1. Co2ZrSi2 (cobalt zirconium silicide) (No. 139), Ni incorporated on the Co sublattice (Ni(Co)), 1-in-10 replacement: DFT-PBEsol density of electronic states g(E) within roughly 0.4 eV on either side of the Fermi level 0.593 states/eV per atom
2. ZrGeSi2N4O2 (No. 1): MACE-MPA-0 (machine-learned potential) bulk modulus B0 91 GPa
3. Zr3Ti4NbN8 (Pm), S substituting for N (site 3 of 8), 12.5% S: vdW-DF-C09 density of electronic states g(E) within roughly 0.4 eV on either side of the Fermi level 0.368 states/eV per atom
4. Nb2Cr2CN (No. 11): DFT-PBEsol cell volume per atom 11.1 Å^3/atom
5. Hf2ZrS2Se4 (Cm), sheet, 1 layer: rev-vdW-DF2 calculated bandgap energy 0.56 eV
6. Mg4AsCl5 (P-62m): DFT-r2SCAN enthalpy of formation -1.68 eV/atom
7. Mg3CdH6F2 (Amm2): DFT-PBEsol average distance between H and its 3 nearest neighbours 1.970 angstrom
8. anhydrous lithium hydroxide (LiOH) (No. 129), sheet, 1 layer thick: r2SCAN+D3(BJ) enthalpy of formation -1.62 eV/atom
9. Cd3Zn5S8 (cadmium zinc sulfide) (No. 6): DFT (LDA) mh* (harmonic average over directions) 0.400 m_0
10. AgAl intermetallic (No. 166): PET-MAD-S 1.6 (machine-learned potential) cell volume per atom 16.5 Å^3/atom
11. CsKAgSbCl6 (No. 216): PET-MAD-S 1.6+D3(BJ) (machine-learned potential) Γ-point frequency of the computational cell's topmost phonon branch 282.9 1/cm
12. Al4P2AsSb (No. 160), (11-20)-oriented surface, film thickness 4.0 Å: PBE+D3(BJ) E_vac − E_VBM 5.71 eV
13. monoclinic InGaO3, (100)-oriented surface, film thickness 19.4 Å: DFT-PBE average nearest-neighbor distance ⟨dNN⟩ 1.928 angstrom, vertical distance between the film's topmost and bottommost nuclei 17.27 angstrom, minimum interatomic distance 1.842 angstrom
14. indium sesquioxide (In2O3) (No. 12), (100)-oriented surface, film thickness 12.9 Å: PBE0+D3(BJ) calculated bandgap energy 3.05 eV; vs experiment: bulk In2O3 (Ia-3): band gap 2.72 eV (single crystal, indirect, optical absorption)
15. TaTi3Si3Ge (No. 25): DFT-r2SCAN lattice parameter a 3.597 angstrom, b 4.482 angstrom, c-axis lattice parameter 7.513 angstrom
16. Al3V3N8 (aluminum vanadium nitride) (No. 146), C incorporated on the N sublattice (C(N)) (next to 3 Al), dopant: C, 6.25%: HSEsol (remark: doubtful: the step to a band edge, which was taken from another method's bands, may not hold here) calculated max. energy gap near EF 0.768 eV, calculated energy gap between occupied and unoccupied states 0.000 eV
17. L12 Pd3Sn: DFT-PBE lattice parameter a 4.039 angstrom, density ρ 11.04 g cm⁻³, average nearest-neighbor distance ⟨dNN⟩ 2.856 angstrom, minimum interatomic distance 2.856 angstrom; vs experiment: a = 3.967 Å (diffraction)
18. zincblende gallium(III) nitride (No. 216), (110)-oriented surface, film thickness 11.3 Å: PBE0@PBE calculated bandgap energy 3.26 eV; vs experiment: bulk GaN (zincblende, F-43m): band gap 3.3 eV (0 K, direct)
19. InAlB2Sb4 (No. 8), (010)-oriented surface, film thickness 4.0 Å: DFT-r2SCAN E_vac − E_VBM 5.27 eV
20. RuNiSi2 (P21), (100) surface, 13.7 Å film: DFT-PBE (remark: doubtful: it includes the strain energy of another functional's geometry) surface energy per unit area 2.40 J m-2
21. PbSnS2 (lead tin sulfide) (No. 166), (10-10)-oriented surface, film thickness 4.8 Å: DFT-PBE average nearest-neighbor distance ⟨dNN⟩ 2.639 angstrom, vertical distance between the film's topmost and bottommost nuclei 3.616 angstrom, minimum interatomic distance 2.583 angstrom
22. TaNbN2 (tantalum niobium nitride) (No. 44), (100)-oriented surface, film thickness 7.3 Å: DFT-PBEsol E_vac − EF 4.29 eV
23. Cd4Se3S (No. 215): DFT-PBE cell volume per atom 28.8 Å^3/atom
24. TiVSi4 (titanium vanadium silicide) (No. 38), (010)-oriented surface, film thickness 3.5 Å: DFT-PBE E_vac − EF 4.55 eV
25. TaSTe (No. 187), Nb incorporated on the Ta sublattice (Nb(Ta)) (next to 6 Te), dopant: Nb, 25%: DFT (LDA) (remark: doubtful) density of electronic states g(E) within roughly 0.4 eV on either side of the Fermi level 0.823 states/eV per atom
26. K2MgZnF6 (potassium magnesium zinc fluoride) (No. 225): DFT-r2SCAN (remark: doubtful: it includes the strain energy of another functional's geometry) ΔH_mix relative to KMgF3 (Pm-3m) and KZnF3 (Pm-3m) 1.519 meV/atom
27. tungsten mononitride (WN) (No. 194), (10-10)-oriented surface, film thickness 7.3 Å: DFT-PBEsol density of electronic states g(E) within roughly 0.4 eV on either side of the Fermi level 0.435 states/eV per atom
28. BaSeS (Cc): PBE+D3(BJ) (remark: doubtful) mh* (harmonic average over directions) 1.287 m_0
29. RbFe2Bi2 intermetallic (No. 139): MACE-MPA-0 (machine-learned potential) elastic stiffness coefficient c11 39.65 GPa, elastic stiffness coefficient c12 42.01 GPa, elastic stiffness coefficient c13 28.72 GPa, elastic stiffness coefficient c33 62.93 GPa, elastic stiffness coefficient c44 15.61 GPa
30. alpha-quartz GeO2 (P3221), (0001) surface, 9.5 Å film: HSE06@PBE calculated direct gap Eg,dir 5.465 eV; vs experiment: bulk GeO2 (hexagonal, quartz type, P3121): band gap 6.6 eV
31. InGa2P3 (indium gallium phosphide) (No. 36): PET-MAD-S 1.6 (machine-learned potential) enthalpy of formation -0.45 eV/atom
32. Pt3In5Ga intermetallic (No. 119), (100)-oriented surface, film thickness 6.8 Å: DFT-PBE density of electronic states g(E) within roughly 0.2 eV on either side of the Fermi level 0.491 states/eV per atom